Simulation summary

Sn5Mg2Se12 (space group P2/m, #10) was studied in r2SCAN+rVV10, where its E_f equals -0.63 eV atom⁻¹. Ca2SeS (space group P63/mmc, #194) was studied in evGW0, where its calculated band gap Eg equals 4.41 eV. Within r2SCAN+U, MnCuTeO6 (space group C2, #5) is found to have a shear elastic modulus of 57 GPa and a modulus of elasticity of 150 GPa. Tc2V2Ti(111) surface (space group P4/mmm, #123) was studied in DFT (r2SCAN), where its WF equals 4.35 eV. Within r2SCAN+U, Mo7P6O24 (space group P-1, #2) is found to have an E_f of -2.21 eV atom⁻¹. Within DFT (r2SCAN), ZnBaSiO4 (space group P63, #173) is found to have a magnetization M of 0.00 μB per atom. Within DFT-PBEsol, Ti6Hg3N4 (space group R-3m, #166) is found to have an E_f of -1.31 eV atom⁻¹. OsMg17S18 (space group P4/mmm, #123) was studied in r2SCAN+rVV10, where its magnetization M equals 0.00 μB per atom. Within r2SCAN, with faces that a learned potential relaxed and DFT didn't, ZnPd5I (space group P4/mmm, #123) (face: (0 0 1)) is found to have an E_form of a 5 nm particle from MLFF-relaxed slabs not re-relaxed in DFT of -0.006 eV atom⁻¹. ScCaS2 (space group R-3m, #166) (compare: mixture) was studied in PBEsol against the same mixture relaxed again, where its PBEsol energy relative to the mixture of competing phases equals 40 meV/atom. Ti3CsO6 (space group C2/m, #12) was studied in DFT-PBEsol (remark: the magnetic order is undecided), where its magnetization M equals 0.10 μB per atom. Within DFT (r2SCAN), TaPt9Sn2 (space group P-3m1) is found to have a ρ of 18.68 g/cc, an atomisation energy per atom of 5.95 eV atom⁻¹ and a density of states at the Fermi level of 0.38 per eV per atom. Within DFT (r2SCAN), BaSrBeO3 (space group P21/c) is found to have a ρ of 5.03 g/cc and an atomisation energy per atom of 5.60 eV atom⁻¹. α-quartz-type GaAsO4 (space group P3121) was studied in hybrid DFT (HSE06), where its calculated minimum direct energy gap equals 5.49 eV and its calculated Eg^SOC equals 5.40 eV. Within r2SCAN+rVV10, the (001) surface of AlP (space group P4/nmm) is found to have an electron affinity (semilocal DFT) of 5.02 eV and a semilocal ionization energy of 5.98 eV. Within DFT (r2SCAN), Hf2S3 (space group Fddd) is found to have a cell volume per atom of 19.8 A^3/atom. Within r2SCAN+rVV10, Sn4Sr2Ba3O13 (space group P4/mmm, #123) is found to have a shear elastic modulus of 92 GPa and a modulus of elasticity of 229 GPa. Sn2Ni(211) surface (space group Fm-3m, #225) (non-spin-polarized) was studied in DFT (r2SCAN), where its WF equals 4.47 eV. Al2Ni7O10 (space group Pmma, #51) was studied in r2SCAN+U, where its cell volume per atom equals 9.2 A^3/atom. Within DFT (r2SCAN), hexagonal C40 TiSi2(10-11) surface (remark: on (10−11), next to Si and Ti) is found to have a r2SCAN dissociative adsorption energy of H2 (adjacent fragments) of -0.08 eV. Within r2SCAN+rVV10, SnMg2I6 (space group P-31m, #162) is found to have a magnetization M of 0.00 μB per atom. Hf4Al2CuCsN8 (space group P-3m1, #164) was studied in DFT (r2SCAN), where its E_f equals -1.45 eV atom⁻¹. Within HSE06+D3, InNHCl (space group P-3m1, #164) is found to have a cell volume per atom of 14.5 A^3/atom. Al4ScN5 (space group R3m, #160) was studied in hybrid DFT (HSE06), where its calculated band gap Eg equals 2.60 eV. In experiments on Al0.8Sc0.2N (alloy, P63mc), the band gap is 5.0 eV (film, absorption edge from spectroscopic ellipsometry).